First-principles data

[GGA-PBEsol] Ba2BiNbO6 (P4/mmm, No. 123), pressurized to 2 GPa: unit cell dimension a = 4.259 angstrom, lattice parameter c = 8.501 angstrom, density ρ = 7.241 g/cm^3, mean nearest-neighbour (NN) spacing = 2.238 angstrom, shortest Ba–neighbor distance in the first coordination shell = 2.996 angstrom, largest Ba–ligand distance in the first coordination shell = 3.021 angstrom
[r²SCAN] bismuth oxytelluride (Bi2O2Te) (I4/mmm, No. 139): unit cell dimension a = 3.992 angstrom, lattice parameter c = 12.79 angstrom, density ρ = 9.409 g/cm^3, mean nearest-neighbour (NN) spacing = 2.564 angstrom [experimental value: a = 3.98, c = 12.7 Å (tetragonal layered)]